Computed values

## tetragonal Ge2ZrTiO6 [#107]
WC results
remark: doubtful: it includes the strain energy of another functional's geometry
formation energy from the elements: -2.3 eV/atom

## NaLaHf2O6 [I-42m]
BLYP results
electron effective mass m*: 1.74 m_e

## tetragonal AgCoAl [#107], +4.5% biaxial strain in the (001) plane
r²SCAN results
mean density of states in a window of roughly ±0.2 eV centred on E_F: 0.452 states/eV per atom
strain energy per atom: 27.20 meV/atom
average in-plane normal stress (+ tensile, − compressive): 7.040 GPa

## trigonal ordered Ga0.5Al0.5As [#156], -2.4% biaxial strain in the (0001) plane
GFN1-xTB (tight binding) results
strain energy per atom: 11.73 meV/atom
average in-plane normal stress (+ tensile, − compressive): -3.559 GPa

## W2MoSi6 [C222], -1% biaxial strain in the (001) plane
PBEsol results
strain energy per atom: 3.800 meV/atom
average in-plane normal stress (+ tensile, − compressive): -4.682 GPa

## orthorhombic TiSi2O6 [#21]
HSE06 results
calculated band gap: 6.0 eV

## hexagonal SrTl2 [#194]
PBEsol results
crystallographic density D_x: 9.009 g/cc
mean nearest-neighbor separation: 3.154 Å
lattice constant a: 5.102 Å
unit-cell parameter c: 8.118 Å
average distance from the Sr site to its 14 nearest neighbors: 3.658 Å
experimental value: a = 5.074, c = 8.217 Å (powder, diffraction)

## cubic Au8S [#216], at 2 GPa
LDA results
mean density of states in a window of roughly ±0.2 eV centred on E_F: 0.144 states/eV per atom

## orthorhombic CoPt2Fe [#47]
PBE results
calculated band gap: 0.0 eV

## tetragonal PdAuAg6 [#123]
vdW-DF-cx results
calculated band gap: 0.0 eV

## orthorhombic InCrO3 [#33], +1.6% biaxial strain in the (100) plane
PW91 results
hole effective mass m_h* harmonically averaged over directions: 2.365 m_e
largest single-site spin moment (m_max): 2.783 μB
experimental value: InCrO3 (Pnma): ordered moment 2.5 μB (for Cr, at 1.5 K, by neutron diffraction, on a polycrystal)

## BaLi2 [P6/mmm]
PET-OMat-S (machine-learned potential) results
elastic constant C44: 8.92 GPa
polycrystalline Poisson's ratio ν (Hill average): 0.291
polycrystalline longitudinal elastic wave velocity v_l: 2.643 km/s
transverse sound velocity v_t of the polycrystalline aggregate: 1.436 km/s
Debye characteristic temperature from elastic data: 142.4 K

## rhombohedral PdCu2In3 [#160], at 4 GPa
PBE results
V/N: 19 Å³ per atom

## PbZnSSe [P3m1], -0.75% uniaxial strain along [1-100]
PBE+D3(BJ) results
strain energy per atom: 0.329 meV/atom
uniaxial normal stress (compression negative): -0.477 GPa

## orthorhombic Ba2CrGaO5 [#74]
PBE+U results
net spin moment: 0.0 μ_B/atom

## CdSnP2 [P3m1], +0.5% uniaxial strain along [11-20]
PBEsol results
lattice constant a: 4.147 Å
unit-cell parameter c: 6.791 Å
crystallographic density D_x: 4.794 g/cc
mean nearest-neighbor separation: 2.502 Å
shortest bond length from Cd to its first coordination sphere: 2.485 Å
maximum first-shell bond length around cadmium: 2.633 Å
experimental value: unstrained CdSnP2 (chalcopyrite, I-42d): density 4.85 g/cm³ (298 K, X-ray)

## orthorhombic TiSiO4 [#65], -2.25% biaxial strain in the (010) plane
PBEsol results
lattice constant a: 6.098 Å
b lattice parameter: 6.324 Å
unit-cell parameter c: 2.723 Å
crystallographic density D_x: 4.426 g/cc
mean nearest-neighbor separation: 1.789 Å
shortest bond length from Ti to its first coordination sphere: 1.877 Å

## HfZrO3Te, 2D sheet
MS2 results
remark: doubtful
electron affinity (EA): 4.1 eV

## RuCo2NiSi8 [Cmmm], +2% biaxial strain in the (001) plane
PBE results
mean density of states in a window of roughly ±0.4 eV centred on E_F: 0.352 states/eV per atom

## hexagonal TaB2
r²SCAN results
elastic constant C13: 209.0 GPa
elastic constant C33: 470.6 GPa
elastic constant C44: 220.1 GPa
polycrystalline Poisson's ratio ν (Hill average): 0.230
polycrystalline longitudinal elastic wave velocity v_l: 6.960 km/s
transverse sound velocity v_t of the polycrystalline aggregate: 4.121 km/s

## PbTi2ZrS6 [P4/mmm]
PBE results
V/N: 21 Å³ per atom

## tetragonal HfSn3S8 [#115], at 6 GPa
PBE+D3(BJ) results
V/N: 20 Å³ per atom

## Y3AlN4 [P3m1]
PET-OMat-S (machine-learned potential) results
V/N: 16 Å³ per atom

## Al3P2As [Imm2]
PBE results
polycrystalline longitudinal elastic wave velocity v_l: 7.021 km/s
transverse sound velocity v_t of the polycrystalline aggregate: 4.008 km/s
Debye characteristic temperature from elastic data: 475.4 K